Simulation summary

PET-MAD-S 1.6 (machine-learned potential) predicts that rhombohedral AlInZn3O6 (No. 160) (-1% uniaxial strain parallel to [0001]) has an energy relative to the unstrained cell of 0.734 meV/atom and a uniaxial stress, positive in tension of -2.061 GPa. DFT-PBE gives monoclinic MgBaOSe (No. 6) a mean electron effective mass of 0.38 electron masses. GLLB-SC predicts that Ga3AlPAs3 (Amm2) (-0.8% uniaxial strain along [010]) has a mean electron effective mass of 0.08 electron masses. GFN1-xTB (tight binding) predicts that trigonal SiC (silicon carbide) (No. 156) has a volume of 11.5 Å³ per atom. Experimentally, SiC (27-layer polytype, R3m) has a volume of 10.34 Å³/atom (diffraction). DFT-PBE gives RhCuAl2 (P4/mmm) a lattice constant a of 2.994 Å, a lattice constant c of 6.013 Å, a density of 6.792 g/cm³ and a mean distance to the nearest neighbour of 2.596 Å. rigid-ion Morse (force field) gives normal spinel nickel aluminate ([110] axis strained by +1.5%, remaining dimensions unchanged) an energy relative to the unstrained cell of 2.319 meV/atom and a uniaxial stress, positive in tension of 5.228 GPa. HSE06@PBE gives HfSnSi2O8 (I-4m2) a theoretical smallest direct gap of 4.400 eV. DFT-PBEsol gives orthorhombic LaVO3 (lanthanum vanadite) (No. 74) a volume of 11.8 Å³ per atom. In the lab, LaVO3 (Pnma) shows a volume of 12.11 Å³/atom (diffraction). DFT (LDA) predicts that Pb2FeTaO6 (P4/mmm) (+0.8% biaxial strain in the (001) plane) (remark: not the ground state) has a density of states within about 0.2 eV of the Fermi level of 0.315 states/eV per atom, a spin polarisation near the Fermi level of -51.96 % and a largest spin moment on one atom of 3.001 μB. Experiment gives unstrained Pb2FeTaO6 (alloy, R3m) an ordered moment of 3.08 μB (for Fe, 10 K, neutron powder diffraction). DFT-PBEsol gives tetragonal Ni5Fe2Mn3 (No. 123) a density of states within about 0.2 eV of the Fermi level of 0.949 states/eV per atom, a spin polarisation near the Fermi level of -62.66 % and a largest spin moment on one atom of 3.513 μB. optB88-vdW predicts that monoclinic GeSiN2O (No. 9) has a theoretical smallest direct gap of 3.686 eV. DFT (r2SCAN) predicts that face-centered cubic gold has a bulk modulus of 156 GPa. When it is measured, the bulk modulus is 167 GPa. DFT (r2SCAN) predicts that B2 RuNb (No. 221) has a density of 10.21 g/cm³, a mean distance to the nearest neighbour of 2.736 Å, a lattice constant a of 3.159 Å and a mean distance from the Nb site to its 8 nearest neighbours of 2.736 Å. When it is measured, a = 3.176 Å (β austenite, B2, high-temperature phase). DFT-PBEsol gives sarcopside-type Ni3P2O8 (+1% uniaxial strain parallel to [010]) a volume of 10.5 Å³ per atom. Measurements on unstrained Ni3P2O8 (P21/c) find a volume of 10.65 Å³/atom (diffraction). revPBE gives tetragonal TiZrBa2O6 (No. 99) (remark: doubtful: it includes the strain energy of another functional's geometry) a formation energy of -2.99 eV per atom. rev-vdW-DF2 gives monoclinic Pt2SnTaTe8 (No. 10) (+0.75% (001) biaxial strain) a density of states within about 0.4 eV of the Fermi level of 0.571 states/eV per atom, an energy relative to the unstrained cell of 0.596 meV/atom and a mean in-plane stress, positive in tension of 0.488 GPa. GW (G0W0 from PBE) gives WMoS4 (P-6m2) (+2% biaxial strain in the (0001) plane, other dimensions held) a theoretical band gap of 1.10 eV. In experiments on unstrained WMoS4 (alloy, P63/mmc), the band gap is 1.4 eV (photoluminescence at ambient conditions). DFT-PBEsol predicts that TaV3N4 (Pmm2) has a volume of 9.0 Å³ per atom. SCAN gives orthorhombic NbWO4 (No. 65) a density of states within about 0.2 eV of the Fermi level of 0.462 states/eV per atom. SevenNet-l3i5 (machine-learned potential) predicts that Pt2CoNiSi8 (R3m) has a shear modulus (Hill average) of 19.51 GPa, a Young's modulus (Hill average) of 56.19 GPa, an elastic constant C11 of 184.3 GPa, an elastic constant C12 of 129.7 GPa, an elastic constant C13 of 144.3 GPa and an elastic constant C33 of 209.6 GPa. PET-OMat-S (machine-learned potential) gives trigonal SnGe4Pb (No. 156) a shear modulus (Hill average) of 24.69 GPa, a Young's modulus (Hill average) of 62.41 GPa, an elastic constant C11 of 80.10 GPa, an elastic constant C12 of 28.58 GPa, an elastic constant C13 of 22.41 GPa and an elastic constant C33 of 89.22 GPa. DFT (LDA) gives orthorhombic AlCuCoTa (No. 25) a volume of 13.0 Å³ per atom. MACE-MPA-0 (machine-learned potential) predicts that Co5Ag2Cu (P3m1) (-2.25% biaxial strain in the (0001) plane, other dimensions held) has an energy relative to the unstrained cell of 17.12 meV/atom and a mean in-plane stress, positive in tension of -9.988 GPa. DFT (r2SCAN) predicts that monoclinic Pb6S5Se (No. 10) (remark: doubtful) has a hole mass (harmonic mean over directions) of 0.143 m_e.